First-principles data

With PBEsol, with the gap widened to HSE06's, we obtain for antifluorite Li2Te (Fm-3m, No. 225) (carriers: holes) an ion-clamped dielectric constant (Eg increased to the HSE06 value) of 4.6 and a total (electronic + ionic) dielectric constant with the gap shifted to that of HSE06 of 8.0.

Calculations on LiMgGa (Cmcm) with r²SCAN yield a volume of 17.4 Å^3/atom.

In experiments on MnO(OH) (Pnma), the volume is 8.72 Å³/atom (diffraction). With r2SCAN+rVV10, we obtain for MnO(OH) (Pmn2_1, No. 31) a volume of 8.3 Å^3/atom.

Calculations on alpha-Bi2Se3 with r2SCAN+rVV10 yield a minimum optical vibrational frequency of 40 1/cm and a highest phonon frequency at Γ with the non-analytical term correction of 183 1/cm.

Calculations on TbAgTe2 (terbium silver telluride) (P-42_1m, No. 113) with r²SCAN yield an enthalpy of formation of -1.10 eV per atom.

With r2SCAN+U, we obtain for LiCrF6 (lithium chromium fluoride) (R-3, No. 148) a mass per unit volume of 3.10 g/cm³ and an energy above the lowest-energy combination of other phases of -22 meV atom⁻¹.

With PBE, we obtain for CoAlSi (F-43m) a volume of 13.8 Å^3/atom.

Calculations on intermetallic Li4PdHg2Cd (R-3m, No. 166) with r²SCAN yield a net magnetic moment μ of 0.00 μB per atom.

Calculations on RbLiSiF6 (F-43m, No. 216) with HSE06 yield a calculated band-gap energy of 9.98 eV.

Calculations on CsAu(IO3)4 (P1, No. 1) with PBEsol yield a net magnetic moment μ of 0.00 μB per atom.

Calculations on ZrNI (Cc, No. 9) with r2SCAN+rVV10 yield a net magnetic moment μ of 0.00 μB per atom.

Calculations on InGa2AlSb4 (indium gallium aluminum antimonide) (Pmn2_1, No. 31) with r2SCAN+rVV10 yield an electron density-of-states effective mass of 0.24 m0, a lightest principal electron mass of 0.09 m0, an electron effective mass in the heaviest direction of 0.59 m0, a vertical energy gap from the conduction band edge to the next band up of 0.02 eV, a hole DOS mass of 0.46 m0 and an effective hole mass mh* along the direction of smallest mass of 0.14 m0.

Calculations on CdSc2S4 (Fd-3m) with r²SCAN yield an enthalpy of formation of -1.82 eV per atom.

Calculations on KNbCl6 (potassium niobium chloride) (R-3, No. 148) with r2SCAN+rVV10 yield a net magnetic moment μ of 0.00 μB per atom.

With r²SCAN, we obtain for BiPO4 (P3221) a net magnetic moment μ of 0.00 μB per atom.

Calculations on AuAlS2 (gold aluminum sulfide) (R-3m, No. 166) with r²SCAN yield a calculated smallest valence-to-conduction band separation at the same k-point of 2.49 eV.